Simulation summary

formula, symmetry, observed, theory, remark, cell volume per atom [Å3/atom]
L10 PtFe, No. 123, volume = 13.70 Å³/atom (diffraction), MEAM (force field), not the ground state, 13.3
CaAl2HfO6, No. 121, -, MACE-MPA-0 (machine-learned potential), -, 10.0